{"compound": "Ti3ScO4", "space_group": "Cmmm, no. 65", "method": "MACE-MPA-0 (machine-learned potential)", "softest optical mode frequency at q = 0 (negative if unstable) [cm⁻¹]": -171.4}
{"compound": "trigonal Se", "space_group": "P3121, no. 152", "experimental value": "volume 27.10 Å³/atom (diffraction)", "method": "PET-MAD-S 1.6 (machine-learned potential)", "volume [A^3/atom]": 31}
{"compound": "MnVAs", "space_group": "P4/nmm, no. 129", "experimental value": "a = 3.722, c = 6.483 Å (diffraction)", "method": "PBEsol", "a [angstrom]": 3.565, "c-axis lattice parameter [angstrom]": 6.357, "mass density [g cm⁻³]": 7.432, "⟨dNN⟩ [angstrom]": 2.458, "minimum first-shell coordination distance d_min of V [angstrom]": 2.521, "d_max from V to its first coordination shell [angstrom]": 2.743}
{"compound": "Bi2Au3PS6", "space_group": "P-3m1, no. 164", "method": "PBE", "volume [A^3/atom]": 20}
{"compound": "ordered Mg0.5Zn0.5Te", "space_group": "P3m1, no. 156", "system": "-1.2% biaxial strain in the (0001) plane", "method": "HSE06@PBE", "calculated electronic band gap [eV]": 2.3}
{"compound": "Cs4SeS4", "space_group": "P-43m, no. 215", "system": "+4.5% biaxial strain in the (111) plane", "method": "PBEsol", "a [angstrom]": 7.035, "mass density [g cm⁻³]": 3.541, "⟨dNN⟩ [angstrom]": 2.879, "minimum first-shell coordination distance d_min of Cs [angstrom]": 3.437, "d_max from Cs to its first coordination shell [angstrom]": 3.852, "εzz (z normal to the (111) plane) [%]": -4.110}
{"compound": "Mo2WN3", "space_group": "P-3m1, no. 164", "system": "-0.8% biaxial strain in the (0001) plane", "method": "vdW-DF-cx", "calculated electronic band gap [eV]": 0.0}
{"compound": "IrVO4", "space_group": "I41md, no. 109", "method": "PBE+U", "a [angstrom]": 6.432, "c-axis lattice parameter [angstrom]": 6.209}
{"compound": "MgCd2ZnSe4", "space_group": "Cm", "method": "r²SCAN", "a [angstrom]": 14.03, "unit-cell parameter b [angstrom]": 4.213, "c-axis lattice parameter [angstrom]": 7.314, "mass density [g cm⁻³]": 4.917, "⟨dNN⟩ [angstrom]": 2.535, "β (conventional cell) [degrees]": 99.91}
{"compound": "Ba2PbSnO6", "space_group": "I4/m", "system": "at 6 GPa", "method": "PBE", "hole effective mass mh* harmonically averaged over directions [mₑ]": 1.500}
{"compound": "Ba2ZrTiO6", "space_group": "P4mm", "method": "r²SCAN", "remark": "doubtful: it includes the strain energy of another functional's geometry", "energy difference ΔE with respect to the P4/mmm phase [meV atom⁻¹]": -11.69}
{"compound": "NbTi3Si4", "space_group": "Pmmm", "method": "PBEsol", "electronic density of states near the Fermi level (within about 0.2 eV) [states/eV per atom]": 0.603}
{"compound": "Ti2FeKF11", "space_group": "C2/m, no. 12", "method": "r²SCAN", "total magnetic moment per atom [μB per atom]": 0.3}
{"compound": "ordered LiTa0.5Nb0.5O3", "space_group": "C2, no. 5", "system": "+1% biaxial strain in the (100) plane, other dimensions held", "method": "PBEsol", "hole effective mass mh* harmonically averaged over directions [mₑ]": 1.500, "strain energy Es [meV atom⁻¹]": 0.875, "⟨σ∥⟩ (tension positive) [GPa]": 1.649}
{"compound": "NaLa2TaO6", "space_group": "P21/c", "method": "MACE-MPA-0 (machine-learned potential)", "ΔHf [eV atom⁻¹]": -3.3}
{"compound": "ordered MnS0.5Te0.5", "space_group": "R-3m, no. 166", "system": "+2.4% uniaxial strain along [0001]", "method": "PBEsol", "remark": "doubtful", "electronic density of states near the Fermi level (within about 0.2 eV) [states/eV per atom]": 0.288}
{"compound": "Al2InN3", "space_group": "Immm", "method": "SevenNet-0+D3(BJ) (machine-learned potential)", "incompressibility [GPa]": 197}
{"compound": "AgNO3", "space_group": "R-3c", "system": "on the lattice of NaNO3", "method": "r²SCAN", "remark": "doubtful", "hole effective mass mh* harmonically averaged over directions [mₑ]": 2.474}
{"compound": "WSe2", "system": "sheet", "method": "LDA", "work function φ [eV]": 5.1}
{"compound": "shandite-type Sn2Co3S2", "system": "+1% biaxial strain in the (0001) plane", "experimental value": "unstrained Sn2Co3S2 (rhombohedral shandite, R-3m): ordered moment 0.33 μB (single crystal, for Co, 10 K, SQUID hysteresis loop)", "method": "PBE+rVV10L+U", "largest on-site spin moment [μB]": 1.179}
{"compound": "Li2FeCuO4", "space_group": "I-4m2", "system": "-0.5% uniaxial strain along [001]", "method": "PBEsol", "average Poisson strain [%]": 0.165}
{"compound": "FePd", "space_group": "R-3m, no. 166", "method": "MACE-MPA-0 (machine-learned potential)", "remark": "without LO-TO splitting", "highest Γ-point phonon frequency [cm⁻¹]": 225}
{"compound": "natrite (Na2CO3)", "system": "+2.4% biaxial strain in the (001) plane", "experimental value": "unstrained Na2CO3 (C2/m): refractive index 1.5 (powder)", "method": "PBE", "mean electronic dielectric constant ε∞": 2.315, "static refractive index n(0) averaged over directions": 1.522}
{"compound": "Si3GeSn2", "space_group": "Imm2, no. 44", "system": "+1% uniaxial strain along [010]", "method": "PBEsol", "a [angstrom]": 4.115, "unit-cell parameter b [angstrom]": 4.175, "c-axis lattice parameter [angstrom]": 17.49, "mass density [g cm⁻³]": 4.358, "⟨dNN⟩ [angstrom]": 2.501, "minimum first-shell coordination distance d_min of Si [angstrom]": 2.416}